First-principles data

[DFT-LDA] ordered ScAs0.5P0.5 (10-14) surface (R-3m, #166): work function = 4.62 eV
[r2SCAN+D4] graphite (carbon) (P6_3/mmc, #194), (0001) surface: work function = 4.30 eV [experiment: work function = 4.56 eV (graphite (HOPG), (0001) face, UPS secondary electron cut-off)]
[r²SCAN] TiLaN2 (101) surface (Pmmn, #59): work function = 2.57 eV
[r²SCAN] NiNdO3 (121) surface (Pnma, #62): work function = 5.84 eV
[r²SCAN] Pd4Sb (010) surface (P-1, #2): work function = 4.84 eV
[r²SCAN] Ru3Bi3O11 (111) surface (Pn-3, #201): work function = 5.21 eV
[GGA-PBEsol] VMo9As8 (P4/m), (110) surface: work function = 4.26 eV
[r²SCAN] purple plague (AuAl2), (111) surface: work function = 4.51 eV
[r²SCAN] RuYSi2 (041) surface (Cmcm, #63): work function = 4.39 eV
[r²SCAN] PdBiO4 (310) surface (Cmmm, #65): work function = 6.09 eV
[r²SCAN] RhNi2Ge3 (010) surface (Cmmm, #65), no spin: work function = 4.56 eV
[r²SCAN] HfNiP (Pnma), (013) surface, no spin: work function = 3.88 eV